Computed values

crystal & symmetry & method & polycrystalline shear modulus G [GPa] & polycrystalline Young's modulus E [GPa] & isotropic transverse contraction ratio & elastic modulus C11 [GPa] & elastic modulus C12 [GPa] & elastic modulus C13 [GPa] & measured \\
\hline
C15 ZrCr2 & - & revTPSS & 58.7 & 160 & 0.363 & 267 & 160 & 160 & - \\
rocksalt RbI & - & revTPSS & 4.76 & 12.1 & 0.275 & 21.6 & 2.7 & 2.7 & shear modulus 5 GPa, Young's modulus 13 GPa (polycrystal, 298 K), Poisson's ratio 0.31 (polycrystal, 298 K), C11 25.8 GPa (on a single crystal), C12 3.4 GPa \\
Lu2O3 & Ia-3 & rVV10 & 68.4 & 179 & 0.304 & 229 & 114 & 114 & shear modulus 69.31 GPa (Mn2O3 type, polycrystal, 293 K, 96% dense, resonance), Young's modulus 204 GPa, Poisson's ratio 0.287 (Mn2O3 type, polycrystal, 293 K, 96% dense, resonance) \\
rhombohedral Sb & - & optB86b-vdW & 27.5 & 67.0 & 0.218 & 96.4 & 23.0 & 23.7 & shear modulus 20.7 GPa (A7), Young's modulus 78 GPa (rhombohedral), Poisson's ratio 0.25 (α-As type), C11 101 GPa (trigonal, single crystal, 298 K), C12 32.2 GPa (α-As type), C13 27 GPa (trigonal, single crystal, 298 K) \\
rocksalt KF & - & r2SCAN & 18.2 & 46.5 & 0.281 & 77.4 & 14.4 & 14.4 & shear modulus 16.7 GPa (rock salt, 295 K, Hill average of single-crystal constants, ultrasonic pulse), Young's modulus 41 GPa, Poisson's ratio 0.275 (NaCl structure, polycrystal, 298 K, Voigt-Reuss-Hill average of single-crystal constants, from single-crystal elastic constants), C11 65.6 GPa (NaCl structure, single crystal, 298 K, adiabatic, ultrasonic), C12 15 GPa (cubic, single crystal, 298 K) \\
rocksalt NaCl & - & r2SCAN & 17.2 & 42.6 & 0.243 & 59.7 & 11.7 & 11.7 & shear modulus 14.8 GPa (isotropic-solid value), Young's modulus 40 GPa (rock salt), Poisson's ratio 0.25 (cubic, polycrystal, 293 K), C11 49 GPa (NaCl structure, 298 K, adiabatic), C12 11.23 GPa (4.2 K) \\
wurtzite ZnS & - & AM05 & 34.9 & 90.7 & 0.299 & 124 & 55.7 & 42.4 & shear modulus 33.3 GPa (single crystal), Young's modulus 87.3 GPa (single crystal), Poisson's ratio 0.31 (single crystal), C11 122 GPa (single crystal, ultrasonic), C12 59 GPa (single crystal, ultrasonic), C13 50.9 GPa \\
Ca2Fe2O5 & Pnma & revPBE+D3 & 49.1 & 130 & 0.323 & 183 & 88.6 & 85.7 & - \\
A15 Nb3Sn & - & revPBE+D3 & 45.1 & 125 & 0.386 & 257 & 146 & 146 & Young's modulus 130 GPa (A15, polycrystal, 300 K, reacted layer, about 1-2 at.% Cu, slightly Sn-poor, vibrating reed), C11 253.8 GPa (single crystal, 300 K, 24.5 at.% Sn, ultrasonic), C12 112.4 GPa (single crystal, 300 K, 24.5 at.% Sn, ultrasonic) \\
monoclinic Ga2O3 & - & RPBE & 64.7 & 169 & 0.305 & 194 & 105 & 104 & shear modulus 88 GPa (β, Voigt average from measured single-crystal stiffnesses), Young's modulus 261 GPa (β, single crystal, thin suspended crystal, nanomechanical resonator), Poisson's ratio 0.295 (β, single crystal) \\
Ti3GeC2 MAX phase & - & optB86b-vdW & 134 & 324 & 0.207 & 366 & 96.1 & 99.3 & shear modulus 142 GPa, Young's modulus 343 GPa (312 MAX phase), Poisson's ratio 0.19 \\
dimorphite (As4S3) & Pnma & r2SCAN & 3.42 & 8.58 & 0.254 & 12.1 & 4.4 & 4.3 & - \\